1. c-boron nitride: HSE06 elastic constant C33 841 GPa, elastic constant C44 482 GPa, elastic constant C66 482 GPa [lab value: C44 480 GPa (cubic)]
2. cubic vacancy-ordered double perovskite rubidium hexaiodotellurate(IV): BEEF-vdW volume 48.3 Å³ per atom
3. Heusler Ni2TiGa (Fm-3m): AM05 lattice constant a 5.808 Å [lab value: a = 5.88 Å (diffraction)]
4. 7M weberite calcium pyrotantalate: B3LYP calculated least direct gap 5.23 eV
5. ZrSiS (P4/nmm): r²SCAN+D4 volume 17.0 Å³ per atom [lab value: volume 16.86 Å³/atom (diffraction)]
6. diphosphorus pentaselenide (P2_1/c): MS2 formation energy -0.03 eV per atom
7. C15 Laves phase Ir2Ce: PBE+D3 lattice constant a 7.550 Å [lab value: a = 7.581 Å (single crystal, single-crystal X-ray diffraction)]
8. 1T-titanium disulphide: r²SCAN0 lattice constant a 3.419 Å, lattice constant c 6.033 Å [lab value: a = 3.407, c = 5.697 Å (X-ray powder diffraction)]